crystal; space group; case; functional; remark; result; measured
RbLiMn3O6; C2; -; DFT-PBEsol; -; maximum site-projected spin moment 3.549 Bohr magnetons; -
InSb; F-43m, cubic; on the lattice of GaSb; hybrid DFT (HSE06); -; calculated direct band gap 1.178 eV; unstrained InSb (sphalerite, F-43m): band gap 0.17 eV (300 K, direct)
Mn2VSbSe5; -; sheet; MS2; -; net magnetic moment μ 1.32 μB per atom; -
BiSbBr; Cm; on the lattice of BiSbCl; PBE+D3(BJ); doubtful: the gap is so narrow that the bands may be crossed or inverted; calculated direct band gap 0.417 eV; -
HgO; F-43m; -; DFT (LDA); without LO-TO splitting; highest phonon wavenumber at q = 0 (without LO–TO splitting) 219 cm⁻¹; -
P; Cmce, orthorhombic; -; PBE+D4; without LO-TO splitting; highest phonon wavenumber at q = 0 (without LO–TO splitting) 463 cm⁻¹; highest zone-centre phonon 467 cm⁻¹ (orthorhombic A17 black phosphorus, Raman)
HfSnO4; P-4m2; at 20 GPa; DFT-PBE; -; calculated band gap 2.33 eV; -
defect chalcopyrite Ga2Se4Zn; -; -; HSE06@PBE; -; calculated direct band gap 2.388 eV; band gap 2.2 eV (defect chalcopyrite, 298 K, approximate)
Al2LaO6Y; P4/mmm, tetragonal; -; revPBE; doubtful: it includes the strain energy of another functional's geometry; E_form -3.12 eV atom⁻¹; -
ordered Hf1.5Ti1.5C2; P3m1, trigonal; at 16 GPa; WC; -; cell volume per atom 12.5 Å³ per atom; -
BiLi3; P6_3/mmc, hexagonal; -; DFT-PBE; -; E_form -0.54 eV atom⁻¹; BiLi3 (Fm-3m): formation enthalpy -234 kJ/mol
As3GaIn2; I-4m2, tetragonal; -; HSE06+D3(BJ); -; calculated direct band gap 0.318 eV; -
MnP-type WP; Pnma; -; DFT-PBE; -; E_form -0.38 eV atom⁻¹; -
wurtzite SeZn; -; -; HSE06@PBE; -; calculated band gap 2.15 eV; band gap 2.8 eV (wurtzite, 300 K, direct)
PtNiSi2; Pmc21; at 15 GPa; DFT (r2SCAN); -; cell volume per atom 12.6 Å³ per atom; -
chalcopyrite CuInTe2; -; +2.25% biaxial strain in the (110) plane; DFT-PBE; -; cell volume per atom 32.2 Å³ per atom; unstrained CuInTe2 (I-42d): volume 29.33 Å³/atom (diffraction)